Simulation summary

DFT (PBEsol) run on Ba₂Sn₂O₅Te [I422], under 2 GPa finished: average DOS within approximately ±0.2 eV of the Fermi level = 0.173 states/eV per atom
DFT (PBEsol) run on Ba₂ZrTiO₆ [Fm3̄m] finished: E_form = -3.3 eV per atom
DFT (PBE) run on ordered In₀.₅Al₀.₅P [R3̄m] finished: volume = 19 A^3/atom
DFT (PBEsol) run on KLaNBr [R3m], +1.6% biaxial strain in the (11-20) plane finished: computed VBM–CBM gap = 1.9 eV
DFT (PBEsol) run on SrPbTiSnO₆ [P4mm], in the BaSrTiSnO₆ lattice finished: average nearest-neighbor distance ⟨dNN⟩ = 2.107 Å, mean distance between the lead site and the 12 closest atoms = 2.902 Å
SevenNet-0 (machine-learned potential) run on TiTaC₂ [R3̄m], under biaxial strain of +1% in the (0001) plane finished: volume = 11 A^3/atom
r2SCAN meta-GGA run on In₅ScN₆ [P31m], in the In₅AlN₆ lattice finished: hole eff. mass (directional harmonic avg.) = 0.433 m_0
DFT (PBE) run on MoReS₃Se [P3m1], under biaxial strain of +3.6% in the (0001) plane, other dimensions fixed finished: largest local spin magnetic moment μ_spin = 0.499 Bohr magnetons
MACE-MPA-0 (machine-learned potential) run on Pb₄Sn₃Se₇ [R3̄m], ordered, space group R3̄m, 14% unlike pairs finished: E_form = -0.5 eV per atom
DFT (PBE) run on LiAlS₂ [P3m1], under biaxial strain of -3% in the (0001) plane finished: computed minimum direct energy gap = 1.816 eV
PET-OMAD-S (machine-learned potential) run on GeSb₂Se₂Te₂ [I4̄m2] finished: E_form = -0.1 eV per atom
r2SCAN meta-GGA run on ordered Mg₀.₅Zn₀.₅O [R3̄m], under biaxial strain of -4.5% in the (0001) plane finished: strain-induced change in total energy = 51.56 meV atom⁻¹, mean in-plane stress σ∥ (positive = tensile) = -20.43 GPa
DFT (PBE) run on WC-type TaN finished: volume = 11 A^3/atom [experiment: volume = 10.78 Å³/atom (diffraction)]
DFT (PBEsol) run on ZrMoCN [P3̄m1], under biaxial strain of +1.5% in the (0001) plane finished: computed VBM–CBM gap = 0.0 eV
DFT-LDA run on FeNiO2 [C2/m], -0.5% uniaxial strain along [010] (remark: doubtful: the average over energy may be far from the value at the Fermi level itself, and can even change the other way) finished: average DOS within approximately ±0.4 eV of the Fermi level = 0.796 states/eV per atom
PET-OMat-S (machine-learned potential) run on YSc₇N₈ [P2/m], under biaxial strain of -3% in the (001) plane finished: volume = 11 A^3/atom